Simulation summary

compound & symmetry & theory & total (electronic + ionic) dielectric constant & experiment \\
\hline
barium gadolinium niobate & I4/m & r2SCAN and HSE06 & 46 & static permittivity = 40 (Hakki-Coleman resonator) \\
La3FeO6 & Cmc21 & r2SCAN+U and HSE06 & 17 & - \\
KCuCrF$_6$ & P2$_1$/c & r2SCAN+U and HSE06 & 8 & - \\
KErP2S7 & P21/c & r²SCAN & 9 & - \\
Sr$_3$Se$_2$S & P$\bar{3}$m1 & r2SCAN and r2SCAN+rVV10 & 10 & - \\
Al$_2$Si$_2$O$_7$ & C2/c & r²SCAN & 6 & - \\
BaLaAgSe$_3$ & Cmcm & r2SCAN and r2SCAN+rVV10 & 14 & - \\
La5Nb2O12 & C2/m & r2SCAN and HSE06 & 20 & - \\
Sr$_2$Ag$_2$TeSF$_2$ & P4mm & r²SCAN & 16 & - \\
DyTiO$_3$Cl & C2/m & r²SCAN & 20 & - \\
matlockite-type neodymium oxychloride & - & r²SCAN & 14 & NdOCl (P4/nmm): static permittivity = 11.7 (nanostructure, along c) \\
SRO & P2$_1$/m & r2SCAN and HSE06 & 13 & - \\
KDy(CO3)2 & C2/c & r²SCAN & 8 & - \\
NaBN2H6 & P21/c & r²SCAN & 4 & - \\
Mg$_4$CdSe$_5$ & P3m1 & r2SCAN and r2SCAN+rVV10 & 7 & - \\
SrBiO3 & P21/c & r²SCAN & 30 & - \\
tetragonal sodium borohydride & P4$_2$/nmc & r²SCAN & 7 & - \\
BaGeV$_2$O$_8$ & C2/m & r²SCAN & 10 & - \\
ZnPtTeO$_6$ & P4$_2$nm & r²SCAN & 12 & - \\
Ba$_2$AgF$_8$ & Immm & r2SCAN and HSE06 & 8 & - \\
Ag$_2$Al$_2$Te$_3$S & C2 & r2SCAN and r2SCAN+rVV10 & 9 & - \\
bismuth selenoiodide & Pnma & r2SCAN and r2SCAN+rVV10 & 35 & - \\
LiAg$_3$O$_2$ & Ibam & r²SCAN & 10 & - \\
Sr2Cu2ZnO2S2 & I4/mmm & r²SCAN & 19 & - \\